Computed values

Nb2WGe6 (C222) was studied in PET-MAD-S 1.6 (machine-learned potential), where its B<sub>0</sub> equals 145 GPa.

tetragonal Ba<sub>2</sub>TiO<sub>4</sub> (#139) (with the lattice vectors of Sr<sub>2</sub>TiO<sub>4</sub>) was studied in MACE-MPA-0 (machine-learned potential), where its B<sub>0</sub> equals 187 GPa.

Within MACE-MPA-0 (machine-learned potential), orthorhombic Ba<sub>2</sub>CaNb<sub>3</sub>O<sub>9</sub> (#65) is found to have a B<sub>0</sub> of 165 GPa.

Within PBE+D3(BJ), rhombohedral InGaTe<sub>2</sub> (#160) is found to have a B<sub>0</sub> of 25 GPa.

hexagonal V<sub>2</sub>SeS (#187) was studied in PET-OMat-S (machine-learned potential), where its B<sub>0</sub> equals 105 GPa.

Within PET-OMat-S (machine-learned potential), rhombohedral InB<sub>4</sub>N<sub>4</sub>P (#160) is found to have a B<sub>0</sub> of 205 GPa.

When Bi2Te3 (R-3m) is measured, the bulk modulus is 32.5 GPa (alpha, rhombohedral tetradymite). Within PBE+D3(BJ), rhombohedral Bi<sub>2</sub>Te<sub>3</sub> (#166) is found to have a B<sub>0</sub> of 38 GPa.

When Ag (Fm-3m) is measured, the bulk modulus is 100.7 GPa (298 K, isothermal). Within PBEsol, Ag is found to have a B<sub>0</sub> of 119 GPa.

As measured, CuAlO2 (R-3m) has a bulk modulus of 200 GPa (high-pressure X-ray diffraction). 2H delafossite CuAlO<sub>2</sub> was studied in PBE, where its B<sub>0</sub> equals 168 GPa.

Within PBE+D3(BJ), ZrTe2 (P63/mmc) is found to have a B<sub>0</sub> of 34 GPa.

Within PET-OMat-S (machine-learned potential), C1 Mo1 N4 Nb4 (R3m, rhombohedral) is found to have a B<sub>0</sub> of 235 GPa.

In the lab, Si (Cmcm) shows a bulk modulus of 91 GPa (powder, synchrotron X-ray diffraction in a diamond anvil cell). open-framework Si (Si24) was studied in PBE, where its B<sub>0</sub> equals 78 GPa.